First-principles data

Formula  Symmetry  Case  Functional  Remark  Result  experimental value
Ca₃PH₂Br  P4/mmm, no. 123  -  r2SCAN  -  volume 25 Å³ per atom  -
Cs2WBr6  Fm-3m  -  HSE06  -  calculated least direct gap 1.35 eV  -
protactinium (Pa)  I4/mmm, no. 139  -  r2SCAN  -  volume 24 Å³ per atom  volume 24.94 Å³/atom (diffraction)
KCdPO₄  P6₃, no. 173  -  r2SCAN+U, scaled to measurement  -  energy of Mn²⁺'s emission from r2SCAN+U 2.26 eV  -
Cu₃I₂Cl  Pnnm, no. 58  -  r2SCAN+rVV10  -  energy of formation -0.3 eV per atom  -
Mg-doped CuAlO₂ (10^19.85 cm⁻³) grown at 1080 °C with an anion share of 0.85 and a Cu share of 1  -  -  HSE06 defect energies in mass-action equilibrium  in holes, at the solubility limit  log10 of the doping limit per cm³ 17.54  -
KCaSb  P4/nmm  -  HSE06  -  calculated least direct gap 2.43 eV  -
Y₂Fe₂Br  P6̄m2, no. 187  -  PBE  -  density 5.56 g/cm³; energy above competing phases -56 meV/atom; cohesive energy 4.54 eV/atom; states at Fermi level 0.67 per eV per atom  -
Ge2N2S  Cmc21  -  HSE06  -  net moment 0.0 μB per atom  -
LuMgHfN₃  Imm2, no. 44  -  r2SCAN  -  bulk modulus 193 GPa  -
WS2 with 10% MoS2, doped with 10^20.55 cm⁻³ Nb, grown at 1100 °C with anion share 0.85 and 10^−2 bar of hydrogen, annealed at 500 °C  -  -  Ours   (r2SCAN)  hydrogen from H2 or its compound with the anion, whichever gives it the lower chemical potential  log10 of the holes per cm³ 20.55; acceptor level 0.109 eV; supersaturation -0.249 eV  -
ThSnCl₆  P6̄, no. 174  In_{Sn} defect  r2SCAN+rVV10, against HSE06's band edges  -  defect's donor level, below the conduction-band bottom 2.46 eV; defect's acceptor level, above the valence-band top 1.65 eV; defect's deepest level, from the nearer band edge 1.65 eV  -
BaZnF4  I41/a  -  r2SCAN  -  energy of formation -3.4 eV per atom  -
DyNi2Sb2  P4/nmm  -  r2SCAN  -  density 9.10 g/cm³; energy above competing phases 113 meV/atom; states at Fermi level 0.39 per eV per atom  -
LuRuGa  Pnma  -  r2SCAN  -  energy of formation -0.6 eV per atom  -
LiCdAlF₆  P3̄1c, no. 163  -  HSE06  -  calculated least direct gap 7.57 eV  -